First-principles data

According to Boltzmann equation in PET-MAD, on a structure that the potential relaxed and DFT didn't, Lu2O3 (space group R-3c, #167) (temperature: 300) has an average lattice thermal conductivity at 300 K from the Boltzmann transport equation with a machine-learned potential of 14.48 W/mK, a κ_L along the highest-κ_L direction (BTE, MLIP, 300 K) of 15.08 W/mK, a lattice contribution to the thermal conductivity at 300 K, minimized over direction (Boltzmann equation, ML interatomic potential) of 14.18 W/mK, a ratio of largest to smallest principal lattice thermal conductivity at 300 K from the phonon Boltzmann equation with a machine-learnt potential of 1.06, a MLIP-BTE average κ_lat at 300 K with no isotope scattering of 14.48 W/mK and an avg. phonon linewidth/frequency (300 K, BTE, ML potential) of 1.79 %. In the lab, Lu2O3 (cubic, Ia-3) shows a thermal conductivity of 12.5 W/(m K).
According to r²SCAN+rVV10, ZnAlSbTe (space group R3m, #160) has a crystal density of 4.94 g/cm³, an energy relative to competing phases of 9 meV per atom and a cohesive energy of 3.04 eV atom⁻¹.
According to Boltzmann equation in r²SCAN, Y2Si2O7 (space group Fd-3m) (temperature: 300) has an average κ_L (r2SCAN, 300 K) of 7.8 W/mK, a r2SCAN BTE phonon thermal conductivity κ_ph in the direction of poorest heat conduction at 300 K of 7.80 W/mK, a lattice thermal conductivity anisotropy ratio κ_max/κ_min at 300 K (BTE, r2SCAN) of 1.00, a mean relative phonon linewidth at 300 K (BTE, r2SCAN) of 1.90 % and a coherence fraction κ_C/(κ_P + κ_C) at 300 K from r2SCAN BTE calculations of 10.36 %. Experimentally, Y2Si2O7 (C2/m) has a thermal conductivity of 6.5 W/(m K) (polycrystal, 295 K, TDTR on single grains).
At the r²SCAN+rVV10 level, Bi2Mg6Al3SbTe6 (space group P31m, #157) shows a bulk modulus of 42 GPa.
At the r2SCAN meta-GGA level, a Ta2WRe(1 1 1) slab (space group Cmmm, #65) shows a surface energy γ of 3.4 J/m².
At the r2SCAN meta-GGA level, ZnAl2Zr7N11 (space group Pm, #6) shows a crystal density of 5.86 g/cm³, a cohesive energy of 6.46 eV atom⁻¹ and a density of states at the Fermi level of 0.148 per eV per atom.
According to r²SCAN+U, Fe3TaSb2O12 (space group Cmmm, #65) has a maximum on-site magnetic moment of 4.03 Bohr magnetons, a magnetization of 0.00 T and a ferromagnetic stabilization energy relative to the lowest competing magnetic order of -22.1 meV per magnetic atom.
At the r²SCAN+rVV10, from the optical spectrum level, ZnIn5O8 (space group F-43m, #216) shows a plasma frequency of the Drude term of 3.07 eV.
According to r2SCAN meta-GGA, a Li2AuSn(2 1 0) slab (space group F-43m, #216) has a surface energy γ of 0.8 J/m².
According to r²SCAN+rVV10, CsKI2 (space group Fd-3m, #227) has a formation energy from the elements of -1.7 eV atom⁻¹.
At the r2SCAN meta-GGA level, the (001) surface of Li2Ni19Si6O32 (space group C2/m) shows a surface energy γ of 1.8 J/m².
According to r²SCAN+rVV10, AgTe (space group Pbca, #61) has an average volume per atom of 27 A^3/atom. Experiment gives AgTe (Pnma) a volume of 25.74 Å³/atom (diffraction).
According to r²SCAN+U, LaCuO3 (space group C2/c, #15) has a total magnetic moment per atom of 0.0 Bohr magnetons per atom.
According to r²SCAN+U, TaVO5 (space group P2_1/c, #14) has an electronic contribution to the dielectric constant of 4.44.
According to phonons alone in PBEsol, with the spins held in order, at 300 K, CoNi2Cu (space group R-3m, #166) has an intrinsic (phonon-limited) resistivity ρ at 300 K of 2.34 micro-ohm cm and a phonon-limited electron mean free path at 300 K of 56.1 nm.
According to r²SCAN+rVV10, YScTe6 (space group Amm2) has a crystal density of 6.44 g/cm³, a cohesive energy of 3.89 eV atom⁻¹ and a density of states at the Fermi level of 0.21 per eV per atom.